First-principles data

Within PBE0@PBE, As incorporated on the P sublattice (AsP) in TaPO$_5$ (C2/c) (1 in 4) is found to have a calculated widest gap near the Fermi level of 6.303 eV and a calculated gap between filled and empty levels of 6.303 eV.
Within PBE+D3(BJ), a neutral Se interstitial (Se$_{\mathrm{i}}$) in Mo$_2$S$_3$Se (Pmm2) (24-atom cell) is found to have a calculated widest gap near the Fermi level of 0.221 eV and a calculated gap between filled and empty levels of 0.221 eV. In the lab, Mo2S3Se (alloy, P63/mmc) shows an optical gap of 1.79 eV (1 layer, photoluminescence).
Within rev-vdW-DF2, a neutral Mo-on-Te antisite (next to 3 Mo) in WMoSe2Te2 (P3m1) (24-atom cell) is found to have a calculated widest gap near the Fermi level of 0.267 eV and a calculated gap between filled and empty levels of 0.000 eV.
The (10-10) surface of hcp Zn (P63/mmc) (11.4 Å film) was studied in PBE, where its mean distance to the nearest neighbour equals 2.626 Å, its distance between the film's outermost nuclei equals 9.419 Å and its shortest distance between two atoms equals 2.626 Å.
GaAl (10-10) (R-3m) (8.3 Å film) was studied in PBEsol (remark: doubtful), where its density of states within about 0.2 eV of the Fermi level equals 0.416 states/eV per atom.
Within PBEsol, the neutral Ga vacancy (VGa) in GaNbO$_4$ (Pmc2$_1$) (24-atom cell, from the pure elements) is found to have a formation energy of 5.54 eV.
Within HSE06@PBE, Sr$_2$MgB$_2$O$_6$ (100) (C2/m) (12.0 Å film) is found to have an ionization energy of 5.76 eV.
B1 AgCl (110) (3.8 Å film) was studied in PET-OMAD-S (machine-learned potential), where its surface energy equals 0.30 J/m2.
Within PBE, Cu$_3$Zn$_2$ (001) (Immm) (6.7 Å film) is found to have a density of states within about 0.2 eV of the Fermi level of 0.283 states/eV per atom.
Within PBE, CoTc$_3$ (Pm-3m) is found to have a formation energy of 0.02 eV/atom.
Within WC, Pt$_3$SiGe (Cmcm) is found to have a density of states within about 0.4 eV of the Fermi level of 0.370 states/eV per atom.
In$_2$GaAl$_2$As$_5$ (11-20) (R3m) (6.2 Å film) was studied in PBEsol, where its ionization energy equals 5.14 eV.
Within MACE-MPA-0 (machine-learned potential), Pb4Te3S (Pm-3m) is found to have a shear modulus (Hill average) of 19.94 GPa, a Young's modulus (Hill average) of 51.03 GPa, a Poisson's ratio (Hill average) of 0.280, a longitudinal speed of sound in a polycrystal of 2.918 km/s, a transverse speed of sound in a polycrystal of 1.614 km/s and an elastic Debye temperature of 165.7 K.
Pd4Ni2SnGe2 (Pm) was studied in MACE-MPA-0 (machine-learned potential), where its elastic Debye temperature equals 271.3 K.
As incorporated on the C sublattice (AsC) (site 3 of 8) in 24R-SiC (R3m) (12.5% As) was studied in r2SCAN (remark: doubtful), where its net spin moment of the cell equals 0.160 μB and its largest spin moment on one atom equals 0.023 μB.
Within PET-OMat-S (machine-learned potential), Hf$_2$ZrC$_2$N (P2/m) is found to have a volume of 12.4 Å³/atom.
fluorite-type Al$_2$Cu (110) (Fm-3m) (4.0 Å film) was studied in SevenNet-l3i5 (machine-learned potential), where its surface energy equals 1.25 J/m2.
Cu2Sb-type MnAlGe (100) (P4/nmm) (9.6 Å film) was studied in PBEsol, where its surface energy equals 1.66 J/m2.
Within PBEsol, ZrTaC$_2$ (R-3m) is found to have a lattice constant a of 3.208 Å, a lattice constant c of 15.80 Å, a density of 10.48 g/cm³, a mean distance to the nearest neighbour of 2.252 Å and a shortest distance between two atoms of 2.232 Å.
Within LDA, a thin film exposing the (111) face of MgAg$_3$ (about 7 Å thick, with Ti for the outermost Mg) is found to have a work function of 4.43 eV.
A two-dimensional structure of BiSbSe$_3$ (R3m) (3 layers) was studied in r2SCAN (remark: doubtful: it includes the strain energy of another functional's geometry), where its cleavage energy equals 0.00 J/m2.
Within PBE, Zr$_2$SnPbH$_6$ (Amm2) is found to have a density of 6.855 g/cm³, a mean distance to the nearest neighbour of 1.982 Å, a lattice constant a of 5.776 Å, a lattice constant b of 3.774 Å, a lattice constant c of 11.43 Å and a mean distance from Sn to its 2 nearest neighbours of 1.952 Å.
Within PBE, Pd incorporated on the Au sublattice (PdAu) (site 3 of 3) in Cu$_4$InAu$_3$Sn$_4$ (P4mm) (1 in 6) is found to have a density of states within about 0.4 eV of the Fermi level of 0.359 states/eV per atom.
Zn incorporated on the Al sublattice (ZnAl) in Ga$_3$AlP$_2$As$_2$ (P1) (1 in 4) was studied in r2SCAN, where its substitution energy equals 1.34 eV.
Within rigid-ion Morse (force field), SnGeSi$_4$O$_{12}$ (C222) (remark: doubtful: the cell and its end members may not have kept one structure) is found to have an energy of mixing from GeSi2O6 and SnSi2O6 in the C222 structure of 6.266 meV/atom.
Within HSE06@PBE, CdI2-type MgBr$_2$ is found to have a calculated smallest direct gap of 5.553 eV. In experiments on MgBr2 (P-3m1), the band gap is 8.2 eV.
IrNiGe$_2$ (010) (P2$_1$/m) (5.4 Å film) was studied in r2SCAN, where its density of states within about 0.2 eV of the Fermi level equals 0.442 states/eV per atom.
HfMoN$_2$ (P-6m2) was studied in PBEsol, where its density of states within about 0.4 eV of the Fermi level equals 0.423 states/eV per atom.
Within optB88-vdW, Nb$_2$WCrN$_2$ (P4mm) is found to have a density of states within about 0.2 eV of the Fermi level of 0.334 states/eV per atom.
Within PBEsol, L11 PtAg is found to have a density of states within about 0.2 eV of the Fermi level of 0.401 states/eV per atom and a mean Fermi velocity of 8.385 10⁵ m/s.
Within PBEsol, a neutral Pt-on-Pd antisite (PtPd) in PtPdGe$_2$ (P2$_1$) (32-atom cell, from the pure elements) is found to have a formation energy of 0.11 eV.
GaBAsSb (11-20) (R3m) (7.7 Å film) was studied in PBEsol, where its mean distance to the nearest neighbour equals 2.190 Å, its distance between the film's outermost nuclei equals 6.616 Å and its shortest distance between two atoms equals 2.010 Å.